compound	space group	system	observed	method	remark	result
GeS(101)	P4/nmm	outermost layer Ge, subsurface S, from the bulk band edges	GeS (orthorhombic (GeS-type, Pnma)): ionisation energy = 5.7 eV (photoemission)	r2SCAN+rVV10	-	ionisation energy 4.51 eV
rhombohedral DyOF	-	Dy_i	-	r2SCAN with HSE06 band edges	-	photoluminescence linewidth at 300 K for recombination of a valence-band hole with the defect in charge state +2 0.58 eV
La2NBr2F	Ibam	O_F	-	DD-RSH-CAM	further charges may be stable	charge-state transition level (0/−) referenced to the VBM 1.12 eV; charge-state transition level (0/−) under the CBM 3.44 eV
GeP2	Pbam	As_P, Wyckoff site 4h, x = 0.11, y = 0.61, z = 0.5, growth conditions giving the lowest defect formation energy	-	r2SCAN+rVV10 with HSE06 band edges	-	defect formation energy of the 0 charge state for EF at the valence band edge -0.10 eV
Ir3TmB2(11-21)	P6/mmm	outermost layer half a plane of Ir, subsurface TmIr2B2	-	r²SCAN	-	outward shift δz of outer Ir atoms with respect to mid-slab -0.51 angstrom
SrAl2O4	P63	Mg on Al's site, site 6c at 0.02 0.34 0.7	-	r2SCAN with HSE06 band edges	-	zero-phonon line for electron capture in charge state 0 4.06 eV; relaxation energy for electron capture in charge state 0 1.44 eV; mean phonon energy ħω for electron capture at q = 0 60 meV; classical electron capture barrier ΔEb (initial charge 0) 1.19 eV; emission peak energy for radiative electron capture in charge state 0 2.62 eV; PL band width W(300 K) for electron capture by the 0 state 0.76 eV
Pd2Se3(010)	Cmcm	outermost layer 2 Se, subsurface Se, from the bulk band edges	-	HSE	-	electron affinity 4.50 eV
Al3DyCl12(10-10)	P3_112	outermost layer 2 Cl, subsurface 2 Al, 4 Cl, 2 Cl, Dy (out of DyCl2) and 4 Cl and, on the other side, outermost layer 2 Cl, subsurface 2 Cl (out of DyCl2), 2 Al, 2 Cl, 2 Cl, 2 Cl and Dy2Cl6	-	r2SCAN+rVV10	-	average surface energy 0.11 J/m^2; position of filled surface states above the valence band edge 0.57 eV; average of the principal surface stresses (mean of both faces, tension positive) 0.0 N/m
Cr3Ge	Pm-3n	isolated La impurity	-	r²SCAN	it replaces Cr; with a chemical potential of 0.0 eV for the replaced atom	heat of solution with respect to the pure elemental solute 3.57 eV
2H-WSe2	-	Li_i	-	DD-RSH-CAM	-	charge-state transition level (+/0) referenced to the VBM 1.46 eV; charge-state transition level (+/0) under the CBM 0.06 eV
AlN	-	nearest-neighbor Y_Al–Ca_Al pair	-	HSE	-	association energy (energy released on pairing) for Fermi level at the valence band maximum -0.08 eV; association energy (energy released on pairing) for Fermi level in the middle of the gap -0.10 eV; association energy (energy released on pairing) for Fermi level at the conduction band minimum -0.10 eV; association energy (energy released on pairing) for neutral pair from neutral constituents -0.05 eV
ZrHfO4	Cmmm	V_O, 4j site at (0, 0.19, 0.5)	-	HSE	further charges may be stable	zero-phonon line (ZPL) for hole capture at q = +1 3.60 eV; E_rel (h⁺ capture at q = +1) 1.18 eV; average phonon energy ⟨ħω⟩ for hole trapping at a defect of charge +1 52 meV; S (Huang–Rhys, lower bound) for h⁺ capture at q = +1 22.5; classical barrier for nonradiative hole capture in charge state +1 1.24 eV; luminescence band maximum for radiative capture of a hole by the defect with charge +1 2.42 eV
TiBa2S4	P2_1/m	Al_Ti	-	r2SCAN+rVV10 with HSE06 band edges	-	PL band width W(300 K) for electron capture by the 0 state 0.48 eV
alpha-quartz SiO2	P3_221	nearest-neighbor F_i–C_Si pair	-	HSE	C_Si–F_i(0) can rearrange into a lower defect; C_Si–F_i can rearrange into a lower defect; F_i can rearrange into a lower defect	association energy (energy released on pairing) for Fermi level in the middle of the gap -0.81 eV; association energy (energy released on pairing) for neutral pair from neutral constituents 1.04 eV
Ga7Te10(01-12)	R32	outermost layer Ga, subsurface Ga and Te, from the bulk band edges	-	r2SCAN+rVV10	-	ionisation energy 5.12 eV
monoclinic ScSr2SbO6	-	V_Sb	-	r2SCAN with HSE06 band edges	further charges may be stable	unpaired-electron count n_unp at a net charge of +3 0.00; unpaired-electron count n_unp at a net charge of -1 0.00; unpaired-electron count n_unp at a net charge of -4 1; unpaired-electron count n_unp at a net charge of -5 0.00
monoclinic MgBa2Si2O7(001)	-	outermost layer O, subsurface Ba and SiO, from the bulk band edges	-	HSE	-	electron affinity 0.86 eV
BiSbTe3	R-3m	random alloy	-	r2SCAN+rVV10	-	ΔEf -0.20 eV atom⁻¹
CuGa0.5Rh0.5O2	R-3m	configurationally random alloy	-	r²SCAN	-	average gallium–oxygen nearest-neighbour (NN) separation 1.99 angstrom; average rhodium–oxygen nearest-neighbour (NN) separation 2.05 angstrom
Ga2FeSc6(10-10)	P-62m	outermost layer Sc, subsurface Ga	-	r²SCAN	-	WF 3.49 eV
Na3GeTe3(011)	P2_1/c	outermost layer Na, subsurface Na, from the bulk band edges	-	HSE	-	electron affinity 2.42 eV
Sr3Si2As4	C2/c	S_As, crystallographic site 8f, atomic coordinates (0.24, 0.43, 0.25)	-	DD-RSH-CAM	-	charge-state transition level (+/0) referenced to the VBM 1.56 eV; charge-state transition level (+/0) under the CBM 0.03 eV
BaGaF5	P212121	Y on Ba's site	-	r2SCAN with HSE06 band edges	-	photoluminescence linewidth at 300 K for recombination of a valence-band hole with the defect in charge state -1 0.88 eV
GaAgTeSe	Cc	Ni_Ga	-	r2SCAN+rVV10 with HSE06 band edges	-	unpaired-electron count n_unp at a net charge of 0 3; unpaired-electron count n_unp at a net charge of -1 2
ZnGa2Se4	P-42m	Zn on Ga's site	-	r2SCAN with HSE06 band edges	further charges may be stable	zero-phonon line for electron capture in charge state 0 1.64 eV; relaxation energy for electron capture in charge state 0 0.39 eV; mean phonon energy ħω for electron capture at q = 0 18 meV; Huang–Rhys factor (lower bound) for electron capture in the 0 charge state 21.5; classical electron capture barrier ΔEb (initial charge 0) 1.00 eV; emission peak energy for radiative electron capture in charge state 0 1.25 eV
Fe2YBaO5(102)	P4/mmm	outermost layer half a plane of O, subsurface O and O, from the bulk band edges	-	r2SCAN+U	-	ionisation energy 4.09 eV
VCdNaO4(110)	Cmcm	outermost layer O, subsurface V, Na and 2 O	-	r²SCAN	-	position of filled surface states above the valence band edge 0.36 eV; offset of the empty surface band minimum below the bulk CBM 0.21 eV; direction-averaged surface stress (tensile positive) 1.0 N/m
Y5GaS9	P-1	(010) surface, ending in half a plane of S over S, from the bulk band edges	-	r2SCAN+rVV10	-	electron affinity 4.78 eV
Sn3Zr5N(10-11)	P6_3/mcm	outermost layer half a plane of ZrSn, subsurface Zr	-	r²SCAN	-	WF 3.39 eV
BiAgCa	P6_3mc	C_Bi, defect formation energy minimized over growth conditions	-	r2SCAN+rVV10 with HSE06 band edges	-	energy of defect formation with the Fermi level at the gap centre 3.20 eV
CuYBaSe3	Cmcm	Mg_Y	-	r2SCAN+rVV10 with HSE06 band edges	-	charge-state transition level (0/−) referenced to the VBM 0.04 eV; charge-state transition level (0/−) under the CBM 1.74 eV
ZnSO4(112)	Cmcm	outermost layer O, subsurface O, from the bulk band edges	-	HSE	-	electron affinity 3.47 eV